Simulation summary

[PBE+D3(BJ)+SOC] cubic rubidium tin bromide (space group Pm-3m), +1% biaxial strain in the (111) plane: calculated direct gap Eg,dir = 0.275 eV
[rev-vdW-DF2] trigonal GeBi₂Sb₂Te₇ (space group P3m1), -2.4% biaxial strain in the (0001) plane: calculated direct gap Eg,dir = 0.364 eV
[hybrid DFT (HSE06)] HfSSe, 2D sheet: calculated direct gap Eg,dir = 2.383 eV
[DFT (PBE)] tetragonal Sr₂ZrTiO₆ (space group P4/mmm): calculated direct gap Eg,dir = 2.110 eV
[DFT (LDA)] Mg3H4Se5 (space group P-3m1), at 6 GPa: calculated direct gap Eg,dir = 1.998 eV
[GW (G0W0@PBE)] orthorhombic ordered InCl₀.₅I₀.₅ (space group Amm2): calculated direct gap Eg,dir = 2.007 eV
[DFT (PBEsol)] Al2PAs (space group P3m1), on the lattice of Ga2PAs: calculated direct gap Eg,dir = 1.781 eV
[PBE0@PBE] rhombohedral Li₂TaNbO₆ (space group R-3): calculated direct gap Eg,dir = 5.500 eV
[DFT (PBE)] InGa2Al3As6 (space group P31m): calculated direct gap Eg,dir = 0.629 eV
[DFT (PBE)] tetragonal SnSi₂Ge₃ (space group I-4m2), +1.5% biaxial strain in the (001) plane: calculated direct gap Eg,dir = 0.147 eV
[HSE06@PBE] Ga₄Te₂SeS, 2D sheet: calculated direct gap Eg,dir = 2.311 eV
[HSE06@PBE] InTe (space group P63/mmc): calculated direct gap Eg,dir = 0.850 eV [lab value: InTe (P63/mmc): band gap = 2.1 eV (film, 1 layer, scanning tunnelling spectroscopy)]